First-principles data

According to r²SCAN, InAlSb2 (space group P-4m2, tetragonal) (under uniaxial strain of +0.8% in the [001] direction) has an atomic volume of 32.3 Å³ per atom. At the DFT-LDA level, Al4C2Ge (space group R3m) (at 16 GPa) shows an atomic volume of 12.3 Å³ per atom. According to SevenNet-0 (machine-learned potential), BaCaTi2O6 (space group Fm-3m, cubic) (biaxial ε∥ = -0.75%, (111) plane) has an atomic volume of 12.3 Å³ per atom. At the GFN1-xTB (tight binding) level, Sn2Si3Ge5 (space group Imm2, orthorhombic) (biaxial ε∥ = -1%, (001) plane) shows an atomic volume of 24.6 Å³ per atom. According to MACE-MPA-0+D3(BJ) (machine-learned potential), CdZnO2 (space group P3m1) has an atomic volume of 14.3 Å³ per atom. As measured, unstrained LiAlO2 (P41212) has a volume of 10.43 Å³/atom (345 K, diffraction). At the PBEsol+D3 level, layered α-lithium aluminate (biaxial ε∥ = +2.4%, (0001) plane) shows an atomic volume of 8.3 Å³ per atom. According to r2SCAN+rVV10, WReS2Se2 (space group P-6m2) (+0.75% biaxial strain in the (0001) plane) has an atomic volume of 19.1 Å³ per atom. As measured, unstrained TiFeO3 (R-3) has a volume of 10.53 Å³/atom (diffraction). According to GGA-PBE, TiFeO3 (space group R3c, rhombohedral) (under uniaxial strain of +1.6% in the [0001] direction) has an atomic volume of 10.5 Å³ per atom. As measured, InP (F-43m) has a volume of 25.41 Å³/atom (diffraction). At the SevenNet-0 (machine-learned potential) level, wurtzite indium phosphide (space group P63mc, hexagonal) shows an atomic volume of 26.4 Å³ per atom. According to GGA-PBEsol, Fe2Ni2O (space group Cmmm, orthorhombic) (under uniaxial strain of +0.75% in the [001] direction) has an atomic volume of 10.6 Å³ per atom. In the lab, unstrained Ti2N (P42/mnm) shows a volume of 12.37 Å³/atom (diffraction). According to MACE-MPA-0 (machine-learned potential), ε-dititanium nitride (under uniaxial strain of +1.5% in the [100] direction) has an atomic volume of 12.4 Å³ per atom. According to GFN1-xTB (tight binding), RuCo2NiSi8 (space group P4/mmm, tetragonal) (at 4 gigapascals) has an atomic volume of 14.3 Å³ per atom. According to DFT-LDA, ScInAl2N4 (space group P2/m, monoclinic) has an atomic volume of 9.9 Å³ per atom. As measured, GaN (P63mc) has a volume of 11.52 Å³/atom (diffraction). According to PW91, alpha-gallium nitride has an atomic volume of 12.1 Å³ per atom. At the GGA-PBE level, In4S5Se (space group C2, monoclinic) (at 2 gigapascals) shows an atomic volume of 22.8 Å³ per atom. According to PET-MAD-S 1.6 (machine-learned potential), Ag5LiF6 (space group P-3m1, trigonal) (biaxial ε∥ = -2%, (0001) plane) has an atomic volume of 12.8 Å³ per atom. At the GFN1-xTB (tight binding) level, Ge2Si (space group P3m1, trigonal) (biaxial ε∥ = +1.5%, (0001) plane) shows an atomic volume of 24.0 Å³ per atom. According to MACE-MPA-0 (machine-learned potential), HfZrRuN3 (space group P-3m1) has an atomic volume of 11.4 Å³ per atom. At the PBE+D3(BJ) level, TeSe5 (space group C2, monoclinic) (at 4.5 gigapascals) shows an atomic volume of 22.7 Å³ per atom. Measurements on Y2O3 (Ia-3) find a volume of 15.07 Å³/atom (298 K, diffraction). According to PET-OMAD-S (machine-learned potential), cubic yttrium oxide has an atomic volume of 14.6 Å³ per atom. At the PET-OMat-S (machine-learned potential) level, CdZnS2 (space group P3m1, trigonal) (biaxial ε∥ = +0.5%, (0001) plane) shows an atomic volume of 23.3 Å³ per atom. According to GGA-PBE, Sr3HfTi2O9 (space group P4/mmm, tetragonal) has an atomic volume of 12.9 Å³ per atom. At the GGA-PBE level, TiNiGeSi (space group Pm, monoclinic) (under uniaxial strain of +3% in the [100] direction) shows an atomic volume of 14.7 Å³ per atom. As measured, unstrained ZrN (Fm-3m) has a volume of 11.99 Å³/atom (diffraction). At the RPBE level, rock-salt zirconium nitride (space group Fm-3m, cubic) (biaxial ε∥ = +3%, (001) plane) shows an atomic volume of 12.9 Å³ per atom. According to r2SCAN+D3(BJ), MoReSe3Te (space group P3m1, trigonal) (at 6 gigapascals) has an atomic volume of 19.8 Å³ per atom. According to PBE+U, CaCuMnF6 (space group P-31c, trigonal) has an atomic volume of 13.9 Å³ per atom. Experiment gives Y (P63/mmc) a volume of 33.18 Å³/atom (diffraction). At the GGA-PBEsol level, hcp Y (space group P63/mmc) shows an atomic volume of 31.3 Å³ per atom. According to r²SCAN, Ru4GeSi3 (space group R3, rhombohedral) (under uniaxial strain of -1.2% in the [0001] direction) has an atomic volume of 13.3 Å³ per atom. According to PET-MAD-S 1.6 (machine-learned potential), GaAl2N3 (space group Immm) has an atomic volume of 8.6 Å³ per atom. Experiment gives unstrained Ca3SbN (Pm-3m) a volume of 22.87 Å³/atom (diffraction). According to PW91, antiperovskite Ca3SbN (under uniaxial strain of -1% in the [110] direction) has an atomic volume of 22.8 Å³ per atom. According to PBE+D3(BJ), NbSSe (space group P-6m2, hexagonal) has an atomic volume of 19.9 Å³ per atom. At the GGA-PBEsol level, Ba2HfZrAs4 (space group P4mm, tetragonal) shows an atomic volume of 29.8 Å³ per atom.